First-principles data

crystal, symmetry, system, measured, method, remark, result
BeTe2Zn, I-42d, -, -, PET-OMAD-S+D3(BJ) (machine-learned potential), -, mean atomic volume 23.9 Å³/atom
Al8Rh(101) slab, I4/mmm, film thickness 10.7 Å, -, r²SCAN+SOC, -, computed Eg 0.00 eV
RuIr4, I4/m, "(100) surface, 15.1 Å film", -, r²SCAN, -, ⟨dNN⟩ 2.648 angstrom; slab thickness d between the centres of the outermost atoms 14.21 angstrom; shortest interatomic distance d_min 2.593 angstrom
CsO2Tl, R-3m, -, -, WC, doubtful: it includes the strain energy of another functional's geometry, E_f -1.00 eV atom⁻¹
CoCuFeGeSn, Pmma, -, -, PET-OMat-S (machine-learned potential), doubtful: the cell and its end members may not have kept one structure, mixing energy relative to CuFeCoGe2 and CuFeCoSn2 in the Pmma structure 21.52 meV/atom
Al2NP(11-20) slab, R3m, film thickness 6.9 Å, -, MACE-MPA-0 (machine-learned potential), -, surface energy 0.64 J/m²
ordered Mg0.25Cd0.75S0.75Se0.25(010) slab, Cm, film thickness 8.3 Å, -, HSE, -, surface energy 0.41 J/m²
2H-carborundum, -, "Ge-on-Si substitution, sublattice concentration 1/24", "undoped SiC (2H, P63mc): band gap = 3.3 eV (indirect)", r²SCAN, -, computed largest gap near EF 2.664 eV; computed ε(lowest unoccupied) − ε(highest occupied) 2.664 eV
CdLu, -, "film, in (110) orientation,, film thickness ~13 Å", -, HSE, -, work function 3.92 eV
Cl4H2O2Rb2Se, Cmc21, "neutral vacant H site (site 1 of 2), 44 atoms per supercell", -, r²SCAN, -, M_tot per cell 1 μ_B; maximum spin magnetic moment on a single atom 0.353 μ_B
Fe3Co2Pd4Ni3, Pmm2, "neutral Pd-on-Co antisite (next to 2 Co, 4 Fe and 6 Pd), 48-atom cell, from the pure elements", -, N12, doubtful: it includes the strain energy of another functional's geometry, defect formation energy -0.24 eV
double perovskite La2O6PtZn, -, -, -, r²SCAN, -, hole conductivity effective mass (directional harmonic mean) 1.876 m0
pavonite (AgBi3S5), -, "Cd-on-Bi substitution (site 1 of 3), sublattice concentration 1/18", "undoped AgBi3S5 (C2/m): band gap = 0.6 eV (polycrystal, 295 K, diffuse reflectance absorption edge)", HSE, "doubtful: the k-mesh, or the interpolation on it, may be too coarse", computed largest gap near EF 1.158 eV
AlAs4In5Sb2, P1, "Sn-on-Sb substitution (next to 1 Al and 3 In), sublattice concentration 1/4", -, optPBE-vdW, doubtful: it includes the strain energy of another functional's geometry, ΔE_sub 0.74 eV
Cl5RbSn2, Fmmm, "Sb-on-Sn substitution, sublattice concentration 1/8", -, GGA-PBEsol, -, ΔE_sub 1.89 eV
Mn2FePd3Ni6, Amm2, "neutral Ni vacancy (next to 2 Fe, 2 Mn, 4 Ni and 4 Pd), 24-atom cell", -, r²SCAN+rVV10, -, density of states within about 0.4 eV of the Fermi energy 0.586 states/eV per atom; spin polarization near the Fermi level -48.90 %; M_tot per cell 31.25 μ_B; maximum spin magnetic moment on a single atom 3.936 μ_B